PET-OMat-S (machine-learned potential) predicts that SnWTe8 (space group P422, tetragonal) has a bulk elastic modulus of 16 GPa.

GGA-PBEsol gives Al8As7Sb (space group Pmm2, orthorhombic) (remark: doubtful) a static k value of 12.0.

DFT-LDA gives Co4PtGe (space group P-6m2, hexagonal) (in the Co4NiGe lattice) a magnetization M of 0.70 μB per atom.

GGA-PBE predicts that KNbH3 (space group Pm-3m) (+2% biaxial strain in the (111) plane, other dimensions held) (remark: without LO-TO splitting) has a top zone-centre optical mode of 1196 cm^-1.

GGA-PBEsol predicts that In7AlP8 (space group P-42m) (remark: doubtful: it includes the strain energy of another functional's geometry) has a formation energy of -0.26 eV/atom.

PBE+U gives EuIr3Ge7 (space group R-3c, rhombohedral) a theoretical E_g sampled on the k-grid (possibly larger than the full-zone gap, set to 0 when less than 0.1 eV) of 0.00 eV.

LDA (VWN) predicts that TiS2 (space group P-3m1, trigonal) ((0001) in-plane biaxial strain of +3%, no out-of-plane cell relaxation) (remark: doubtful) has a near-Fermi-level density of states (DOS, window half-width ≈ 0.2 eV) of 0.168 states/eV per atom.

B3LYP gives AuCu7O4 (space group P2/m, monoclinic) a theoretical energy gap of 2.23 eV.

GGA-PBE gives wurtzite GaSb a formation energy of -0.15 eV/atom. As measured, GaSb (F-43m) has a formation enthalpy of -41.9 kJ/mol.

HSE06@PBE gives GaAlN2 (space group P3m1, trigonal) (-2% (0001) biaxial strain) a theoretical E_g^dir of 3.943 eV.

DFT-LDA gives MgY2GeS6 (space group P-6m2, hexagonal) a mean atomic volume of 22.3 Å³/atom.

PET-OMat-S (machine-learned potential) gives NiAsTe (space group Immm, orthorhombic) (remark: doubtful: it relaxed to a cell whose proportions differ from the given one's by over 8%; without LO-TO splitting) a top zone-centre optical mode of 238 cm^-1.

r2SCAN+D3(BJ) predicts that TaWMo2Se8 (space group Pmm2, orthorhombic) (+2.25% (010) biaxial strain) has a near-Fermi-level density of states (DOS, window half-width ≈ 0.4 eV) of 0.223 states/eV per atom, a strain-induced change in total energy of 13.87 meV/atom and a mean in-plane normal stress in the tension-positive convention of 4.691 GPa.

GGA-PBE predicts that Al2PAs (space group P213) has a mass per unit volume of 3.269 g/cm^3, a mean distance to the closest neighbouring atom of 2.384 Å, a lattice parameter a of 6.874 Å and a mean distance d_avg of the 4 nearest atoms from the Al site of 2.457 Å.

PET-OMat-S (machine-learned potential) predicts that MnRuCo2Pb2 (space group P-3m1, trigonal) has a formation energy of 0.38 eV/atom.

GGA-PBE gives Sr2TiSnO6 (space group I4/m, tetragonal) (in the Sr2ZrSnO6 lattice) a static k value of 83.9.